Simulation summary

Formula  Symmetry  Case  measured  Functional  Remark  Highest Γ-point phonon frequency [1/cm]
rhombohedral ordered In₀.₇₅Ga₀.₂₅Sb₀.₂₅P₀.₇₅  R3m  -  -  DFT (r2SCAN)  without LO-TO splitting  313
MgGeSi2N4  I-4  -  -  PET-MAD-S 1.6 (machine-learned potential)  without LO-TO splitting  912
orthorhombic VWNbSi₆  Fmm2  -  -  MACE-MPA-0 (machine-learned potential)  without LO-TO splitting  401
AuSbSe2  P3m1  -  -  PET-OMAD-S (machine-learned potential)  without LO-TO splitting  200
orthorhombic SnPbSSe  Pmm2  -2.25% (001) biaxial strain  -  PET-OMat-S (machine-learned potential)  without LO-TO splitting  167
trigonal CdMg₂PAs  P3m1  -  -  DFT-PBE  without LO-TO splitting  288
hexagonal SnMgNa₂  P6₃/mmc  uniaxial ε_[0001] = +2%, ε⊥ = 0  -  DFT-PBEsol  without LO-TO splitting  198
cubic FeVP  F4̄3m  -  -  DFT (r2SCAN)  without LO-TO splitting  372
rock-salt TlCl  Fm3̄m  -  TlCl (CsCl type, Pm-3m): zone-centre TO phonon = 7.5 meV, or 60.5 cm⁻¹ (4 K)  PET-OMAD-S (machine-learned potential)  without LO-TO splitting  79
CdF2  P42/mnm  -  CdF2 (Fm-3m): highest zone-centre phonon = 315 cm⁻¹ (300 K, Raman scattering)  DFT-PBE  without LO-TO splitting  428
anatase-type ZrO₂  I4₁/amd  -  ZrO2 (monoclinic, P21/c): highest zone-centre phonon = 753 cm⁻¹ (powder, Raman spectroscopy)  MACE-MPA-0 (machine-learned potential)  without LO-TO splitting  541
trigonal NiCoAs₂  P3̄m1  -0.8% [112̄0] uniaxial strain  -  DFT-PBE  without LO-TO splitting  284
rhombohedral Al₂NP  R3m  +0.8% [11̄00] uniaxial strain  -  PET-OMat-S (machine-learned potential)  without LO-TO splitting  631
trigonal ordered Sc₀.₅Al₀.₅N  P3m1  pressure: 5 GPa  -  DFT-PBEsol  without LO-TO splitting  669
orthorhombic MoTi  Cmmm  under +2.25% shear between [100] and [010]  -  DFT-PBEsol  without LO-TO splitting  236
cubic MoNi  Pm3̄m  at the lattice parameters of NiFe  -  MACE-MPA-0 (machine-learned potential)  without LO-TO splitting  221
SnTiS2Se2  P3m1  -  -  r2SCAN+rVV10  without LO-TO splitting  347
tetragonal Cd₂MgBaO₄  P4/mmm  -  -  MACE-MPA-0 (machine-learned potential)  without LO-TO splitting  563
B2 MoTa  -  +1.5% (111) biaxial strain  -  DFT-PBE  without LO-TO splitting  221
orthorhombic ordered CoNiSi₃.₅Ge₀.₅  Fmm2  -  -  PET-OMat-S (machine-learned potential)  without LO-TO splitting  383
vacancy-ordered double perovskite PtK₂Br₆  -  -  highest zone-centre phonon = 251 cm⁻¹ (cubic, powder, infrared and INS)  DFT-PBE  without LO-TO splitting  225
trigonal Sn₃TiS₃Se₅  P3m1  -  -  MACE-MPA-0+D3(BJ) (machine-learned potential)  without LO-TO splitting  319
rhombohedral AlLiF₄  R3̄m  -  -  SevenNet-0 (machine-learned potential)  without LO-TO splitting  709
trigonal ordered Hg₀.₅Cd₀.₅Se  P3m1  at the lattice parameters of HgMgSe₂  -  DFT-PBEsol  without LO-TO splitting  194
trigonal Fe₃SSe₂  P3m1  -  -  SevenNet-l3i5 (machine-learned potential)  without LO-TO splitting  405
TlI  -  sheet, +1% equibiaxial in-plane strain  -  DFT-PBE  without LO-TO splitting  85
rhombohedral GeTiO₃  R3̄  -  -  DFT-PBEsol  without LO-TO splitting  677
Al5PAs4  I-4  -4.5% biaxial strain in the (001) plane  -  DFT-PBE  without LO-TO splitting  429
rhombohedral ordered Sn₀.₂₅Si₀.₇₅  R3m  -  -  GFN1-xTB (tight binding)  without LO-TO splitting  457
Hf2Ti2C3N  R-3m  -  -  PET-OMat-S (machine-learned potential)  without LO-TO splitting  675
tetragonal HfTi₂BaO₆  P4/mmm  -  -  SevenNet-0 (machine-learned potential)  without LO-TO splitting  799
hexagonal MnFeP  P-62m  -  -  PET-OMat-S (machine-learned potential)  without LO-TO splitting  442